Computed values

[SevenNet-0 (machine-learned potential)] Na5LiF6 (No. 164): shear modulus (Hill average) = 25.71 GPa, Young's modulus (Hill average) = 65.88 GPa, elastic constant C11 = 80.87 GPa, elastic constant C12 = 37.77 GPa, elastic constant C13 = 31.45 GPa, elastic constant C33 = 88.20 GPa
[DFT (LDA)] Se (C2/m): volume = 21.4 Å³ per atom [experimental value: Se (P21/c): volume 28.47 Å³/atom (173 K, diffraction)]
[PBEsol+D3] ordered InSe0.5S0.5 (No. 160): volume = 26.3 Å³ per atom
[DFT-PBEsol] Ge2Bi2Te5 (Cm): volume = 31.3 Å³ per atom
[PBE+D3(BJ)] ScVSe2Te2 (No. 187), under biaxial strain of +1% in the (0001) plane: volume = 23.4 Å³ per atom
[LAK] Rb2SrSnIBr5 (Pmmm) (remark: doubtful: it includes the strain energy of another functional's geometry): formation energy = -1.78 eV per atom
[DFT-r2SCAN] TiMoS3Se (P3m1) (remark: doubtful: it includes the strain energy of another functional's geometry): formation energy = -1.08 eV per atom
[r2SCAN+rVV10+SOC] Zr3Ta3Al2C4 (No. 156): density of states within about 0.4 eV of the Fermi level = 0.308 states/eV per atom